IrSi64 (No. 166), H(i) by DFT (r2SCAN) → Eb of one added H atom -0.10 eV, relaxation volume of one H interstitial 3.8 Å^3, change in total magnetic moment of the cell on adding one H atom 0.00 Bohr magnetons
Hf6In2N (No. 164) by DFT (r2SCAN) (remark: the magnetic order is undecided) → maximum atomic magnetic moment μ_max 0.07 Bohr magnetons, magnetisation μ0M 0.08 T, absolute value of the spin polarization at EF 30 %, energetic preference for ferromagnetism over the lowest-lying alternative ordering 2 meV per magnetic atom
SrHf2N3(10-13) slab (No. 164) by DFT (r2SCAN) → work function φ 2.6 eV
LaTa3O9 (Cmcm) by r2SCAN+rVV10 → cell volume per atom 13 Å3/atom [experiment: LaTa3O9 (Pnma): volume 12.11 Å³/atom (diffraction)]
Fe8Co2Ge (No. 12) by DFT (r2SCAN) → modulus of rigidity (G) 92 GPa, E 235 GPa
scheelite GdVO4 by r2SCAN+U → cell volume per atom 12 Å3/atom [experiment: GdVO4 (I41/amd): volume 13.86 Å³/atom (293 K, diffraction)]
Ba3AlAs3 (No. 64) by DFT (r2SCAN) → calculated minimum vertical gap between the valence and conduction bands 0.99 eV
Hf5CSb3(11-20) slab (No. 193) by DFT (r2SCAN) → work function φ 4.2 eV
Lu2Mn2O7 (Fd-3m) by hybrid DFT (HSE06) → formation enthalpy -2.6 eV per atom
La3Zn3Al2 (No. 63) by DFT (r2SCAN) → formation enthalpy -0.4 eV per atom
Cu8Ge3 (R-3c) by a learned potential, on slabs that it relaxed and DFT didn't → average surface energy of the equilibrium crystal shape from slabs relaxed with a machine-learned potential rather than DFT 1.39 J m-2, surface area share of the dominant form in the equilibrium morphology (slabs relaxed by ML potential, not DFT) 24 %, flatness of the equilibrium crystal shape from slabs relaxed with a machine-learning potential rather than DFT 1.03, elongation of the equilibrium crystal shape from slabs relaxed with a machine-learned potential rather than DFT 1, sphericity of the equilibrium crystal shape from slabs relaxed with a machine-learning potential rather than DFT 0.98
VB (R-3m) by DFT (r2SCAN) → cell volume per atom 10 Å3/atom [experiment: VB (Cmcm): volume 9.43 Å³/atom (diffraction)]